Crystal & Symmetry & Case & Method & Remark & Result & measured \\
\hline
BaHfSbP & Cm, No. 8 & - & HSE06 & - & electronic DOS in a window of about ±0.4 eV centered on the Fermi energy 0.155 states/eV per atom; alloy formation enthalpy from the R-3m parent compounds BaHfP2 and BaHfSb2 37.88 meV/atom & - \\
ordered Zn0.25Cd0.75Te & R3m, No. 160 & - & optPBE-vdW & - & average volume per atom 35.0 A^3/atom & - \\
RhCu2In & P4/mmm, No. 123 & +2.4% uniaxial deformation along [001], cell otherwise fixed & PBEsol & - & electronic DOS in a window of about ±0.2 eV centered on the Fermi energy 0.238 states/eV per atom; mean Fermi velocity ⟨v_F⟩ 6.748 10⁵ m/s; strain-induced change in total energy 5.182 meV/atom; σ_uniaxial (tensile > 0) 4.862 GPa & - \\
TaNbV3Al & R3m, No. 160 & - & r²SCAN & - & electronic DOS in a window of about ±0.4 eV centered on the Fermi energy 1.039 states/eV per atom; max. Γ phonon freq. (computed cell) 460.2 cm⁻¹; alloy formation enthalpy from the R-3m parent compounds Nb2V3Al and Ta2V3Al 0.853 meV/atom & - \\
HfIr2 & Cmmm, No. 65 & - & r²SCAN & - & softest optical mode frequency at q = 0 (negative if unstable) 78.97 cm⁻¹ & - \\
La2RhGe & Amm2, No. 38 & - & PBEsol & - & E_form -0.77 eV/atom & - \\
In2AlP3 & P-3m1, No. 164 & - & LDA & - & electronic DOS in a window of about ±0.2 eV centered on the Fermi energy 0.498 states/eV per atom & - \\
EuMn2Bi2 & P-3m1, No. 164 & - & r²SCAN & not the ground state & theoretical energy band gap 0.00 eV & - \\
Sr2LaFe3O9 & P-3m1, No. 164 & - & PBEsol+DMFT & - & maximum long-time d-shell magnetic moment in the paramagnetic phase 3.981 Bohr magnetons; largest instantaneous d-shell magnetic moment 4.108 Bohr magnetons & - \\
Zr4RuAlC2 & P-6m2, No. 187 & - & r²SCAN & - & E_form -0.67 eV/atom & - \\
zinc-blende CdS & F-43m, No. 216 & - & PET-OMat-S (machine-learned potential) & - & directionally averaged lattice thermal conductivity κ_L at 300 K 17.87 W/(m·K); average κ_L at 300 K (isotopically pure) 18.79 W/(m·K) & CdS (P63mc): thermal conductivity = 20 W/(m K) (283 K, handbook value) \\
Ba2PdPtH8 & C2/m, No. 12 & - & r²SCAN & - & E_form -0.57 eV/atom & - \\
MgLaNi2Si2 & P-3m1, No. 164 & - & HSE06 & doubtful: it includes the strain energy of another functional's geometry & E_form -0.65 eV/atom & - \\
ordered Ba0.2Sr0.8O & C2/m, No. 12 & - & PBEsol & - & average volume per atom 17.7 A^3/atom & - \\
Mg4ZnSSe4 & R3m & - & PBE0 & - & theoretical lowest direct band-gap energy E_dir 3.736 eV & - \\
InS & R3m, No. 160 & biaxial ε_∥ = -1.2%, (0001) plane & r2SCAN+D3(BJ) & - & strain-induced change in total energy 2.560 meV/atom; mean in-plane normal stress in the tension-positive convention -1.273 GPa & - \\